Task: estimate the DFT-r2SCAN result for Sr4AgAuO6 (Cmcm, No. 63) (at 20 GPa).
Answer: computed band gap 1.78 eV

Task: estimate the r2SCAN+rVV10 result for Bi2Se2S (R3m, No. 160).
Answer: computed band gap 0.85 eV

Task: estimate the HSEsol result for Sr2HgGe (Fm-3m, No. 225).
Answer: computed band gap 0.19 eV

Task: estimate the DFT-PBEsol result for RuCu8 (I4/mmm, No. 139).
Answer: computed band gap 0.00 eV

Task: estimate the rVV10 result for NbRh3 (P63/mmc, No. 194).
Answer: computed band gap 0.00 eV

Task: estimate the DFT-PBEsol result for Cd3Hg3S2Te4 (Pm).
Answer: computed band gap 0.00 eV

Q: What does DFT-PBEsol give for ZrTiO4 (zirconium titanate) (I-4m2, No. 119)?
A: The computed band gap is 2.27 eV.
Measurements on ZrTiO4 (alloy, Pbcn) find a band gap of 3.65 eV (diffuse reflectance at room temperature).

Task: estimate the DFT-r2SCAN result for hcp tin.
Answer: computed band gap 0.00 eV
Experimentally, Sn (Fd-3m) has a band gap of 0 eV (at an unstated temperature).

Q: What does DFT (LDA) give for Hg3Bi3Te5Se (Cm, No. 8) (remark: doubtful: the cells may differ in a second way, such as a distortion that only some of them made, so their differences needn't come from the stated change)?
A: The computed band gap is 0.00 eV.

Task: estimate the DFT-HSE06 result for MnPtNi2 (P4/mmm, No. 123) (on the lattice of MnPtPd2).
Answer: computed band gap 0.00 eV

Q: What does M05-2X give for C6H6N2O2S (P-1)?
A: The computed band gap is 6.42 eV.

Task: estimate the DFT-HSE06 result for Zr2AgNi3In2 (P-4m2, No. 115) (-3% uniaxial strain along [001]).
Answer: computed band gap 0.00 eV

Task: estimate the DFT-PBEsol result for NdNiAl2 (Cmcm) (+2% uniaxial strain along [001], other dimensions held).
Answer: computed band gap 0.00 eV

Q: What does DFT (LDA) give for Cr4Al3 (I4/mmm, No. 139) (+1.6% biaxial strain in the (001) plane) (remark: doubtful)?
A: The computed band gap is 0.00 eV.

Q: What does DFT-HSE06 give for Ag2Cr2SnS6 (C2/m, No. 12) (C2/m order with 67% unlike pairs)?
A: The computed band gap is 1.92 eV.

Task: estimate the DFT-HSE06 result for PbHg4S5 (I4/mmm, No. 139) (at 1 GPa).
Answer: computed band gap 0.00 eV

Task: estimate the HSE06+D3(BJ) result for C16H20S2 (P-1, No. 2) (remark: doubtful: the cell isn't fully relaxed).
Answer: computed band gap 3.39 eV

Task: estimate the DSH result for COSe (R3m, No. 160) (on the lattice of COS).
Answer: computed band gap 6.98 eV

Q: What does DFT-HSE06 give for CuHg2GaS4 (C2)?
A: The computed band gap is 1.02 eV.

Q: What does DFT (LDA) give for TiCuSiP (P4/nmm, No. 129)?
A: The computed band gap is 0.00 eV.

Q: What does MN15 give for Bi2Ge2O7 (C2/m)?
A: The computed band gap is 4.84 eV.

Task: estimate the DFT-HSE06 result for Ta3Pt2Ni (P21/m, No. 11) (on the lattice of Zr3Pt2Ni).
Answer: computed band gap 0.00 eV

Q: What does DFT-r2SCAN give for NbAg4 (I4/m)?
A: The computed band gap is 0.00 eV.

Q: What does vdW-DF give for ZrO2 (zirconia) (P42/nmc, No. 137) (+0.75% shear strain between [100] and [001])?
A: The computed band gap is 3.93 eV.
Experiment gives unstrained ZrO2 (tetragonal, P42/nmc) a band gap of 5.8 eV.